Simulation summary

crystal & space group & system & functional & remark & result & experimental value \\
\hline
ZnV2O6 & Amm2 & neutral O vacancy (1-fold site), 36-atom cell & DFT (r2SCAN) & - & calculated maximum gap around the Fermi energy 1.024 eV; calculated occupied-unoccupied gap 0.049 eV & undoped ZnV2O6 (C2/m): band gap = 2.09 eV (powder, diffuse reflectance) \\
ordered MoS$_{1.25}$Se$_{0.5}$Te$_{0.25}$ & - & 2D slab & HSEsol & doubtful: the step to a band edge, which was taken from another method's bands, may not hold here & calculated maximum gap around the Fermi energy 2.182 eV; calculated occupied-unoccupied gap 2.182 eV & - \\
Li5NBr2 & Immm & - & DSH & - & calculated maximum gap around the Fermi energy 4.656 eV; calculated occupied-unoccupied gap 4.656 eV & - \\
Th3P4-type zirconium(IV) nitride & - & Rh-on-Zr substitution, site fraction 1/12 & DFT (r2SCAN) & - & calculated maximum gap around the Fermi energy 0.785 eV; calculated occupied-unoccupied gap 0.000 eV & undoped Zr3N4 (cubic (c-Zr3N4), I-43d): band gap = 1.6 eV \\
triclinic ordered Cd$_{0.75}$Hg$_{0.25}$Se$_{0.25}$Te$_{0.75}$ & P1, no. 1 & As-on-Te substitution (site 1 of 3), site fraction 1/12 & hybrid DFT (HSE06) & - & calculated maximum gap around the Fermi energy 0.688 eV; calculated occupied-unoccupied gap 0.000 eV & - \\
Ba2CaSnTe4 & P2/m & neutral Ca vacancy, 32-atom cell & DFT-PBEsol & - & calculated maximum gap around the Fermi energy 1.491 eV; calculated occupied-unoccupied gap 0.000 eV & - \\
monoclinic SrClBr & Pm, no. 6 & - & hybrid DFT (HSE06) & - & calculated maximum gap around the Fermi energy 5.829 eV; calculated occupied-unoccupied gap 5.829 eV & - \\
α-V2O5 & Pmmn & Ge substituting for O (1-fold site), 1 in 20 & hybrid DFT (HSE06) & doubtful & calculated maximum gap around the Fermi energy 0.729 eV & undoped V2O5 (Pmmn): band gap = 2.2 eV \\
Ag2GaBO4 & I-4 & Zn substituting for Ga, 1 in 5 & DFT (r2SCAN) & - & calculated maximum gap around the Fermi energy 0.859 eV; calculated occupied-unoccupied gap 0.000 eV & - \\
delafossite copper gallium oxide & R$\bar{3}$m, no. 166 & P-on-Ga substitution, 25% P-doped & HSE12s & - & calculated maximum gap around the Fermi energy 2.545 eV; calculated occupied-unoccupied gap 2.545 eV & undoped CuGaO2 (R-3m): band gap = 2.55 eV (powder, optical absorption) \\
monoclinic Pb$_{4}$Cd$_{3}$S$_{7}$ & Cm, no. 8 & neutral Cd antisite on the Pb site (site 3 of 4), supercell size: 42 atoms & DFT (r2SCAN) & - & calculated maximum gap around the Fermi energy 1.206 eV; calculated occupied-unoccupied gap 1.206 eV & - \\
Ga3Al4N7 & Cm & Ge substituting for Ga (site 1 of 3), 1 in 6 & DFT-PBEsol & - & calculated maximum gap around the Fermi energy 2.793 eV; calculated occupied-unoccupied gap 0.000 eV & - \\
orthorhombic ordered In$_{0.5}$Al$_{0.5}$P$_{0.5}$As$_{0.5}$ & Pmn2$_{1}$, no. 31 & Sn-on-In substitution, 25% Sn-doped & DFT (r2SCAN) & - & calculated maximum gap around the Fermi energy 1.054 eV; calculated occupied-unoccupied gap 0.000 eV & - \\
tetragonal Ag$_{2}$AlBSe$_{4}$ & I$\bar{4}$, no. 82 & Br-on-Se substitution, site fraction 1/16 & hybrid DFT (HSE06) & - & calculated maximum gap around the Fermi energy 1.128 eV; calculated occupied-unoccupied gap 0.619 eV; total spin moment m$_{s}$ of the cell 1 μ_B; maximum local spin moment 0.261 μ_B & - \\
tetragonal HfZr$_{2}$Pt$_{4}$Sb$_{4}$ & I$\bar{4}$2m, no. 121 & - & AM05 & - & calculated maximum gap around the Fermi energy 0.795 eV; calculated occupied-unoccupied gap 0.795 eV & - \\
monoclinic CuSn$_{2}$GaO$_{4}$ & C2/m, no. 12 & - & DFT (r2SCAN) & - & calculated maximum gap around the Fermi energy 1.133 eV; calculated occupied-unoccupied gap 1.133 eV & - \\